Computed values

Crystal  Space group  Functional  V/N [Å³/atom]  expt.
chalcopyrite CdSnP2  I-42d  PBE+D3  25.5  -
Sc3Y2InAl3N9  P31m  DFT (PBEsol)  11.1  -
zirconium cobalt trihydride (ZrCoH3)  Cmcm, No. 63  MACE-MPA-0 (machine-learned potential)  7.8  -
ZrO2  P42/nmc  MACE-MPA-0 (machine-learned potential)  11.8  volume 11.16 Å³/atom (diffraction)
Si2GeO6  C222, No. 21  rigid-ion Morse (force field)  14.9  -
SrCa2Hg3  P-3m1, No. 164  MACE-MPA-0 (machine-learned potential)  29.4  -
Li2TaNbO6  R3, No. 146  DFT (PBE)  10.8  -
CoNiAl2  P4/mmm, No. 123  DFT (PBEsol)  11.5  -
Ru3Ni  Pmmm, No. 47  PET-OMat-S (machine-learned potential)  13.1  -
Ca3Ag3AsP2  P-62m, No. 189  PET-MAD-S 1.6 (machine-learned potential)  20.4  -
Sr2TiSnO6  Fm-3m, No. 225  MACE-MPA-0 (machine-learned potential)  13.0  -
Hf5ZrN6  C2/m, No. 12  r2SCAN meta-GGA  11.6  -
Ni2Cu3  Immm, No. 71  vdW-DF-C09  10.9  -
antiperovskite Ca3PbO  Pm-3m, No. 221  DFT (PBEsol)  22.2  volume 22.77 Å³/atom (diffraction)
InWO3  Pm-3m  PET-MAD-S 1.6 (machine-learned potential)  12.5  -
Ga3AlS6  R3, No. 146  DFT (PBEsol)  17.7  -